Simulation summary

ordered Hf₀.₅Zr₀.₅Se₂ (P3̄m1, No. 164) / rSCAN / calculated energy gap: 0.4 eV
ordered Ga₀.₂₅Al₀.₇₅N (P3m1, No. 156) / GW (G₀W₀@PBE) / calculated energy gap: 4.6 eV [expt.: Ga0.25Al0.75N (alloy, wurtzite, P63mc): band gap 5.25 eV (film, 300 K, deep-UV photoluminescence)]
PtAuSn₈ (C222, No. 21), +2.4% biaxial strain parallel to (010) / PET-OMAD-S (machine-learned potential) / E(ε) − E(0): 8.049 meV per atom / half-trace of the in-plane stress tensor (compression negative): 2.230 GPa
ordered Ta₀.₅Nb₀.₅C (C2, No. 5) / PET-OMAD-S (machine-learned potential) / Hill-averaged shear modulus GH: 143.8 GPa / aggregate Young's modulus Y (VRH): 370.3 GPa / largest normal-mode wavenumber at the simulation cell's Brillouin-zone center: 685.7 cm⁻¹ / energy relative to the ordered C2/m structure: 0.973 meV per atom / Voigt-Reuss-Hill Poisson ratio ν_VRH: 0.288 / polycrystalline longitudinal elastic wave velocity vl: 6.547 km/s
PbAl₂HfO₆ (Imm2, No. 44) / DFT-PBEsol / CBM effective mass: 1.10 m_e
CdI2-type HfSe₂, -4.5% biaxial strain parallel to (0001) / rev-vdW-DF2 / V/N: 24 Å³ per atom
matlockite PbFCl / revPBE+D3(BJ) / second-order elastic constant C33: 72.82 GPa / second-order elastic constant C44: 18.01 GPa / Voigt-Reuss-Hill Poisson ratio ν_VRH: 0.333 / polycrystalline longitudinal elastic wave velocity vl: 3.370 km/s / transverse wave speed cT in a polycrystalline solid: 1.685 km/s / Debye temperature ΘD from the average sound velocity: 204.4 K
ordered InP₀.₅As₀.₅ (P3m1, No. 156), -1.5% [0001] uniaxial strain, lateral dimensions fixed / DFT (LDA) (remark: without LO-TO splitting) / highest phonon wavenumber at q = 0 (without LO–TO splitting): 319 cm⁻¹
Pb₃Si₃C₄Ge₂ (P3m1, No. 156), -3% [11̄00] uniaxial strain / DFT-r2SCAN / N(E) within ~0.4 eV of EF: 0.167 states/eV per atom
YLuO₃ (P3m1, No. 156), ordering with P3m1 symmetry, 50% of pairs unlike / MACE-MPA-0 (machine-learned potential) / total energy minus that of the P3m1 configuration in which 33% of pairs are unlike: -2.173 meV per atom
Li₂SbNbO₆ (R3, No. 146) / DFT-r2SCAN / calculated smallest valence-to-conduction band gap at the same k-point: 3.777 eV
Ca₂Mg₄AsBi₃ (Cm, No. 8), -2.4% [001] uniaxial strain / HSE06@PBE / calculated energy gap: 1.0 eV
YAu₂ (I4/mmm, No. 139) / DFT-PBEsol / ρ: 13.25 g cm⁻³ / mean NN distance: 2.972 angstrom / a-axis lattice constant: 3.681 angstrom / unit cell dimension c: 8.929 angstrom / ⟨d⟩ from the Y site to its 10 NNs: 2.993 angstrom [expt.: a = 3.691, c = 8.959 Å (MoSi2 type)]
SnGeSi6 (Cm), Cm order with 67% unlike pairs / optB86b-vdW (remark: doubtful: it includes the strain energy of another functional's geometry) / energy relative to the ordered P4̄2m structure: -5.624 meV per atom
HfSn₂S₃Se₃, two-dimensional crystal / DFT-PBE / CBM effective mass: 0.35 m_e
Be2SbI (P3m1) / PBE+D3(BJ) / ρ: 4.599 g cm⁻³ / mean NN distance: 2.408 angstrom / a-axis lattice constant: 4.039 angstrom / unit cell dimension c: 6.817 angstrom / ⟨d⟩ from the Sb site to its 4 NNs: 2.348 angstrom